At the rev-vdW-DF2 level, TiPtS2Se2 (P-3m1) (on the lattice of TiSnS2Se2) shows a G_Hill of 14.28 GPa, a VRH-averaged elastic modulus E of 33.62 GPa, an elastic tensor component C11 of 101.7 GPa, an elastic tensor component C12 of 24.48 GPa, an elastic tensor component C13 of 4.42 GPa and an elastic tensor component C33 of 4.27 GPa. At the HSE06 hybrid DFT level, hexagonal SnCu3 (P63/mmc, hexagonal) shows an atomic volume of 14 A^3/atom. Experimentally, SnCu3 (Cmcm) has a volume of 14.29 Å³/atom (293 K, diffraction). At the BLYP level, Cr (Im-3m) shows a theoretical E_gap of 0.0 eV. As measured, Cr (Im-3m) has a band gap of 0 eV (a metal, no gap). At the r2SCAN meta-GGA level, trigonal In2CuAg2Pt (P3m1, trigonal) shows an atomic volume of 17 A^3/atom.